Computed values

Calculations on macedonite (TiPbO<sub>3</sub>) with PBEsol yield an elastic stiffness c13 of 72.43 GPa, an elastic stiffness c33 of 43.69 GPa, an elastic stiffness c44 of 54.58 GPa, a polycrystalline Poisson's ratio ν (Hill average) of 0.258, an aggregate compressional wave velocity V<sub>P</sub> of 4.029 km s⁻¹ and an aggregate shear-wave velocity V<sub>S</sub> of 2.300 km s⁻¹. Experimentally, TiPbO3 (P4mm) has a C13 of 99 GPa (single crystal, Brillouin scattering), a C33 of 70 GPa (single crystal, Brillouin scattering), a C44 of 65.1 GPa (Brillouin scattering) and a Poisson's ratio of 0.2 (perovskite, ceramic, approximate).
Calculations on Ir<sub>2</sub>AgTi [P4/mmm] with r2SCAN yield an elastic stiffness c13 of 199.3 GPa, an elastic stiffness c33 of 336.0 GPa, an elastic stiffness c44 of 144.3 GPa, a directionally averaged bare plasma frequency of 4.289 eV, a basal-plane Drude plasma energy ħω_p of 4.636 eV and a ħω_p,c of 3.493 eV.
With PBEsol, we obtain for ZnMgTe<sub>2</sub> [R3m] an elastic stiffness c13 of 27.39 GPa, an elastic stiffness c33 of 75.77 GPa, an elastic stiffness c44 of 13.06 GPa, a polycrystalline Poisson's ratio ν (Hill average) of 0.330, an aggregate compressional wave velocity V<sub>P</sub> of 3.689 km s⁻¹ and an aggregate shear-wave velocity V<sub>S</sub> of 1.857 km s⁻¹.
Calculations on Zn<sub>2</sub>MgSSe<sub>2</sub> [I-4m2] with PBEsol yield an elastic stiffness c13 of 52.45 GPa, an elastic stiffness c33 of 85.65 GPa, an elastic stiffness c44 of 28.70 GPa, a polycrystalline Poisson's ratio ν (Hill average) of 0.336, an aggregate compressional wave velocity V<sub>P</sub> of 4.684 km s⁻¹ and an aggregate shear-wave velocity V<sub>S</sub> of 2.329 km s⁻¹.
Calculations on ZnSiN<sub>2</sub> [P3m1] with LDA yield an elastic stiffness c13 of 98.06 GPa, an elastic stiffness c33 of 435.6 GPa, an elastic stiffness c44 of 78.74 GPa, a polycrystalline Poisson's ratio ν (Hill average) of 0.279, an aggregate compressional wave velocity V<sub>P</sub> of 8.163 km s⁻¹ and an aggregate shear-wave velocity V<sub>S</sub> of 4.521 km s⁻¹.
With PBEsol, we obtain for ZnSiO<sub>3</sub> [R-3c] an elastic stiffness c13 of 71.76 GPa, an elastic stiffness c33 of 146.6 GPa, an elastic stiffness c44 of 28.20 GPa, a polycrystalline Poisson's ratio ν (Hill average) of 0.351, an aggregate compressional wave velocity V<sub>P</sub> of 6.393 km s⁻¹ and an aggregate shear-wave velocity V<sub>S</sub> of 3.061 km s⁻¹.
With PBEsol, we obtain for GeSiC<sub>2</sub> [P-4m2] (-1% uniaxial strain along [001]) an elastic stiffness c13 of 134.7 GPa, an elastic stiffness c33 of 345.8 GPa, an elastic stiffness c44 of 215.9 GPa, a strain energy of 1.019 meV/atom, an applied uniaxial stress (σ > 0 for tension) of -2.781 GPa and a polycrystalline Poisson's ratio ν (Hill average) of 0.182.
With PBEsol, we obtain for Al<sub>2</sub>CuNi [P4/mmm] an elastic stiffness c13 of 132.0 GPa, an elastic stiffness c33 of 182.6 GPa, an elastic stiffness c44 of 117.7 GPa, a polycrystalline Poisson's ratio ν (Hill average) of 0.302, an aggregate compressional wave velocity V<sub>P</sub> of 6.401 km s⁻¹ and an aggregate shear-wave velocity V<sub>S</sub> of 3.411 km s⁻¹.
Calculations on GaAlScN<sub>3</sub> [P3m1] with PBEsol yield an elastic stiffness c13 of 93.89 GPa, an elastic stiffness c33 of 504.9 GPa, an elastic stiffness c44 of 118.4 GPa, a polycrystalline Poisson's ratio ν (Hill average) of 0.244, an aggregate compressional wave velocity V<sub>P</sub> of 8.946 km s⁻¹ and an aggregate shear-wave velocity V<sub>S</sub> of 5.203 km s⁻¹.
Calculations on matlockite-type BaFBr [P4/nmm] with PBEsol yield an elastic stiffness c13 of 34.68 GPa, an elastic stiffness c33 of 55.06 GPa, an elastic stiffness c44 of 19.83 GPa, a polycrystalline Poisson's ratio ν (Hill average) of 0.308, an aggregate compressional wave velocity V<sub>P</sub> of 3.588 km s⁻¹ and an aggregate shear-wave velocity V<sub>S</sub> of 1.889 km s⁻¹. Experiment gives BaFBr (P4/nmm) a C13 of 34.3 GPa (sound velocities), a C33 of 55.4 GPa (sound velocities) and a C44 of 20.9 GPa (sound velocities).
Calculations on GaBNP [P3m1] with PBEsol yield an elastic stiffness c13 of 49.55 GPa, an elastic stiffness c33 of 440.9 GPa, an elastic stiffness c44 of 85.28 GPa, a polycrystalline Poisson's ratio ν (Hill average) of 0.210, a Vickers hardness predicted by an empirical model of 18.12 GPa and an aggregate compressional wave velocity V<sub>P</sub> of 8.569 km s⁻¹.
Calculations on Sn<sub>2</sub>CuAu [P-3m1] with PBEsol yield an elastic stiffness c13 of 63.66 GPa, an elastic stiffness c33 of 174.1 GPa, an elastic stiffness c44 of 43.39 GPa, a directionally averaged bare plasma frequency of 7.814 eV, a basal-plane Drude plasma energy ħω_p of 8.217 eV and a ħω_p,c of 6.938 eV.
Calculations on rhombohedral Al4C3 [R-3m] (at 5 GPa) with PBEsol yield an elastic stiffness c13 of 65.59 GPa, an elastic stiffness c33 of 405.1 GPa, an elastic stiffness c44 of 107.9 GPa, a polycrystalline Poisson's ratio ν (Hill average) of 0.235, an aggregate compressional wave velocity V<sub>P</sub> of 10.60 km s⁻¹ and an aggregate shear-wave velocity V<sub>S</sub> of 6.239 km s⁻¹.
With r2SCAN, we obtain for Sn<sub>2</sub>NiCo [P4/mmm] an elastic stiffness c13 of 113.4 GPa, an elastic stiffness c33 of 179.5 GPa, an elastic stiffness c44 of 14.30 GPa, a directionally averaged bare plasma frequency of 4.795 eV, a basal-plane Drude plasma energy ħω_p of 4.993 eV and a ħω_p,c of 4.374 eV.
Calculations on AlGaSb<sub>2</sub> [P-4m2] with PBEsol yield an elastic stiffness c13 of 38.95 GPa, an elastic stiffness c33 of 80.76 GPa, an elastic stiffness c44 of 37.92 GPa, a polycrystalline Poisson's ratio ν (Hill average) of 0.261, a Vickers hardness predicted by an empirical model of 4.548 GPa and an aggregate compressional wave velocity V<sub>P</sub> of 4.371 km s⁻¹. In experiments on Al0.5Ga0.5Sb (alloy, F-43m), the Knoop hardness is 335 kgf/mm² (polycrystal).
With PBEsol, we obtain for GaYScN<sub>3</sub> [P3m1] an elastic stiffness c13 of 100.2 GPa, an elastic stiffness c33 of 378.1 GPa, an elastic stiffness c44 of 79.19 GPa, a polycrystalline Poisson's ratio ν (Hill average) of 0.319, an aggregate compressional wave velocity V<sub>P</sub> of 7.180 km s⁻¹ and an aggregate shear-wave velocity V<sub>S</sub> of 3.705 km s⁻¹.
Calculations on α-AlH<sub>3</sub> (at 20 GPa) with PBEsol yield an elastic stiffness c13 of 74.17 GPa, an elastic stiffness c33 of 217.8 GPa, an elastic stiffness c44 of 91.47 GPa, a polycrystalline Poisson's ratio ν (Hill average) of 0.224, an aggregate compressional wave velocity V<sub>P</sub> of 10.46 km s⁻¹ and an aggregate shear-wave velocity V<sub>S</sub> of 6.239 km s⁻¹.
Calculations on MoW2 [I4/mmm] (on the lattice of NbW2) with PBEsol yield an elastic stiffness c13 of 162.3 GPa, an elastic stiffness c33 of 457.6 GPa, an elastic stiffness c44 of 117.5 GPa, a polycrystalline Poisson's ratio ν (Hill average) of 0.289, an aggregate compressional wave velocity V<sub>P</sub> of 5.242 km s⁻¹ and an aggregate shear-wave velocity V<sub>S</sub> of 2.857 km s⁻¹.
Calculations on Mo<sub>2</sub>Nb [I4/mmm] with LDA yield an elastic stiffness c13 of 166.0 GPa, an elastic stiffness c33 of 441.3 GPa, an elastic stiffness c44 of 87.45 GPa, a polycrystalline Poisson's ratio ν (Hill average) of 0.321, an aggregate compressional wave velocity V<sub>P</sub> of 6.361 km s⁻¹ and an aggregate shear-wave velocity V<sub>S</sub> of 3.267 km s⁻¹.
Calculations on AgRh<sub>3</sub> [P4/mmm] with PBEsol yield an elastic stiffness c13 of 169.5 GPa, an elastic stiffness c33 of 296.7 GPa, an elastic stiffness c44 of 120.1 GPa, a directionally averaged bare plasma frequency of 6.439 eV, a basal-plane Drude plasma energy ħω_p of 6.793 eV and a ħω_p,c of 5.666 eV.
With PBEsol, we obtain for ZrHfCSi [P4/mmm] an elastic stiffness c13 of 59.18 GPa, an elastic stiffness c33 of 356.6 GPa, an elastic stiffness c44 of 65.95 GPa, a directionally averaged bare plasma frequency of 2.993 eV, a basal-plane Drude plasma energy ħω_p of 3.149 eV and a ħω_p,c of 2.652 eV.
Calculations on Ag<sub>3</sub>Ti [P4/mmm] with PBEsol yield an elastic stiffness c13 of 106.4 GPa, an elastic stiffness c33 of 157.3 GPa, an elastic stiffness c44 of 60.36 GPa, a directionally averaged bare plasma frequency of 5.379 eV, a basal-plane Drude plasma energy ħω_p of 5.702 eV and a ħω_p,c of 4.665 eV.
Calculations on AlB2-type LuB<sub>2</sub> [P6/mmm] with PBEsol yield an elastic stiffness c13 of 81.91 GPa, an elastic stiffness c33 of 364.6 GPa, an elastic stiffness c44 of 189.1 GPa, a polycrystalline Poisson's ratio ν (Hill average) of 0.129, an aggregate compressional wave velocity V<sub>P</sub> of 6.601 km s⁻¹ and an aggregate shear-wave velocity V<sub>S</sub> of 4.307 km s⁻¹.
With PBEsol, we obtain for TiAgGa2 [I-4m2] an elastic stiffness c13 of 80.75 GPa, an elastic stiffness c33 of 157.6 GPa, an elastic stiffness c44 of 39.91 GPa, a directionally averaged bare plasma frequency of 4.846 eV, a basal-plane Drude plasma energy ħω_p of 4.355 eV and a ħω_p,c of 5.702 eV.